Calculated properties

Crystal & Symmetry & Case & Theory & Remark & Result & experiment \\
\hline
C14H12N2O4 & P-1 & +1.6% biaxial strain in (001), no Poisson relaxation & HSE06+D3 & doubtful & hole effective mass (harmonic mean over directions) 6.207 m_e & - \\
orthorhombic tin selenide & Pnma & applied [010]–[001] shear of +1.12% & rev-vdW-DF2 & - & average electron effective mass 0.16 m_e & - \\
Zr3W2 & I4/mmm & - & MACE-MPA-0 (machine-learned potential) & - & mean atomic volume 20 Å³ per atom & - \\
Mn2Al3Ga3 & C222 & - & DFT (r2SCAN) & - & net magnetic moment μ 0.6 μB/atom & - \\
Nb2WMo & Fm-3m & - & DFT (r2SCAN) & - & minimum optical phonon frequency ω_min at the Γ point (imaginary modes negative) 173.8 cm-1 & - \\
TaP & P-62m & - & rev-vdW-DF2 & - & mean atomic volume 18 Å³ per atom & - \\
stannite-type copper zinc germanium selenide & - & +0.75% biaxial strain parallel to (110) & PBE0-1/3 & - & calculated minimum vertical band gap 2.163 eV; E_strained − E_unstrained 0.954 meV/atom; mean biaxial stress (tension positive) 0.923 GPa & unstrained Cu2ZnGeSe4 (I-4): band gap 1.38 eV (powder, diffuse reflectance) \\
Hf2PtGe & P2_1/m & +1% biaxial strain parallel to (001) & DFT (r2SCAN) & - & mean atomic volume 19 Å³ per atom & - \\
Cu2ZnCdGa2S6 & P1 & +2.4% biaxial strain in (001), no Poisson relaxation & DFT-PBEsol & - & E_strained − E_unstrained 12.52 meV/atom; mean biaxial stress (tension positive) 4.080 GPa & - \\
VIr4Pd3 & I4/mmm & - & PET-OMat-S (machine-learned potential) & - & Hill shear modulus 123.5 GPa; VRH-averaged elastic modulus E 318.1 GPa; stiffness matrix element C11 379.8 GPa; stiffness matrix element C12 188.0 GPa; stiffness matrix element C13 190.3 GPa; stiffness matrix element C33 352.0 GPa & - \\
Sr3Zn6Al3PbGe2 & Fmm2 & - & DFT (LDA) & - & mean density of states in a window of roughly ±0.4 eV centred on EF 0.276 states/eV per atom & - \\
AlB3N4 & Cm & - & GFN1-xTB (tight binding) & doubtful: it relaxed to a cell whose proportions differ from the given one's by over 8% & bulk elastic modulus 132 GPa & - \\